Calculated properties

Calculations on InGaPAs in Pm (+1.5% biaxial strain in the (100) plane) with HSE06@PBE yield a calculated direct band gap of 0.824 eV. With r²SCAN, we obtain for Cd2MgMnS4 in Pm (applied [100]–[001] shear of +5.4%) a largest on-site spin moment of 4.243 μB. With DFT-LDA, we obtain for cubic O3PbTi in Pm-3m (Pmmm prior to relaxation) an elastic-constant Debye temperature TD of 512.9 K. In the lab, O3PbTi (P4mm) shows a Debye temperature of 337 K (polycrystal, calorimetric, specific heat). Calculations on laitakarite (Bi4Se3) (under biaxial strain of +1% in the (11-20) plane) with PBE+D3(BJ) yield a c of 39.91 Å, a mass density of 8.437 g/cc, a mean NN distance of 2.961 Å, a shortest Se–X distance (X in the first shell) of 2.898 Å, a largest Se–ligand distance in the first coordination shell of 3.094 Å and a strain perpendicular to the (11-20) plane of -0.754 %. Experimentally, unstrained Bi4Se3 (laitakarite type, R-3m) has a = 4.27, c = 39.97 Å.